Simulation summary

CuGeBi (P3m1) | PET-OMat-S (machine-learned potential) (remark: without LO-TO splitting) | highest-frequency Γ mode without LO–TO splitting 202 cm⁻¹
AuGaSe2O8 (C2/m) | HSE12s (remark: without LO-TO splitting) | highest-frequency Γ mode without LO–TO splitting 1024 cm⁻¹
Mg3HgS3Te (Pmm2, no. 25) | SevenNet-0 (machine-learned potential) (remark: without LO-TO splitting) | highest-frequency Γ mode without LO–TO splitting 326 cm⁻¹
Ti2TaMoNb2C6 (C2) | PET-MAD-S 1.6 (machine-learned potential) (remark: without LO-TO splitting) | highest-frequency Γ mode without LO–TO splitting 679 cm⁻¹
Co4Al3Sn (P4/mmm), on the lattice of Co4Al3Ge | DFT-HSE06 (remark: doubtful; without LO-TO splitting) | highest-frequency Γ mode without LO–TO splitting 428 cm⁻¹
Rb2CdBr4 (I4/mmm, no. 139) | DFT-PBEsol (remark: without LO-TO splitting) | highest-frequency Γ mode without LO–TO splitting 165 cm⁻¹
Ta3AuZn2 (P4/mmm, no. 123) | DFT-PBEsol (remark: without LO-TO splitting) | highest-frequency Γ mode without LO–TO splitting 235 cm⁻¹
K2LiScI2Br4 (I4/m, no. 87), -1.5% biaxial strain in the (110) plane | DFT-r2SCAN (remark: without LO-TO splitting) | highest-frequency Γ mode without LO–TO splitting 267 cm⁻¹
PtTeCl2 (P21/m) | rVV10 (remark: without LO-TO splitting) | highest-frequency Γ mode without LO–TO splitting 261 cm⁻¹
Pt3Cu5 (R-3m, no. 166) | DFT-PBEsol (remark: without LO-TO splitting) | highest-frequency Γ mode without LO–TO splitting 257 cm⁻¹
BaAlGeF (P4/nmm, no. 129) | DFT-HSE06 (remark: without LO-TO splitting) | highest-frequency Γ mode without LO–TO splitting 335 cm⁻¹
Ca3GeO (Imma, no. 74) | DFT-r2SCAN (remark: without LO-TO splitting) | highest-frequency Γ mode without LO–TO splitting 389 cm⁻¹
MgSeO4 (I-4, no. 82) | BLYP (remark: without LO-TO splitting) | highest-frequency Γ mode without LO–TO splitting 718 cm⁻¹
TiNb5 (Cmmm, no. 65), at 5 GPa | DFT-PBEsol (remark: without LO-TO splitting) | highest-frequency Γ mode without LO–TO splitting 233 cm⁻¹
wurtzite ZnS, at 4 GPa | DFT-PBEsol (remark: without LO-TO splitting) | highest-frequency Γ mode without LO–TO splitting 360 cm⁻¹; vs experiment: ZnS (F-43m) at ambient pressure: highest zone-centre phonon 276.9 cm⁻¹ (inelastic neutron scattering at room temperature)
NaIn3P2Te2 (P-4m2, no. 115) | DFT-r2SCAN (remark: without LO-TO splitting) | highest-frequency Γ mode without LO–TO splitting 309 cm⁻¹
W2Al (P-3m1, no. 164) | SevenNet-0 (machine-learned potential) (remark: without LO-TO splitting) | highest-frequency Γ mode without LO–TO splitting 304 cm⁻¹
MgScSi2 (P4/mmm), on the lattice of MgScGe2 | DFT-PBEsol (remark: without LO-TO splitting) | highest-frequency Γ mode without LO–TO splitting 283 cm⁻¹
InAl2NP2 (P3m1) | DFT-PBEsol (remark: without LO-TO splitting) | highest-frequency Γ mode without LO–TO splitting 679 cm⁻¹
Fe2CoIr6 (P-31m), +1.5% biaxial strain in the (0001) plane | PET-OMat-S (machine-learned potential) (remark: without LO-TO splitting) | highest-frequency Γ mode without LO–TO splitting 277 cm⁻¹
Pb2CGe (Fmm2) | DFT-PBEsol (remark: without LO-TO splitting) | highest-frequency Γ mode without LO–TO splitting 690 cm⁻¹
Si2S3O (C2, no. 5), +2% biaxial strain in the (010) plane | DFT-r2SCAN (remark: without LO-TO splitting) | highest-frequency Γ mode without LO–TO splitting 952 cm⁻¹
Ba2STe (R-3m) | PET-OMAD-S (machine-learned potential) (remark: without LO-TO splitting) | highest-frequency Γ mode without LO–TO splitting 165 cm⁻¹
BaPt3Cu2 (P6/mmm, no. 191) | DFT-r2SCAN (remark: without LO-TO splitting) | highest-frequency Γ mode without LO–TO splitting 242 cm⁻¹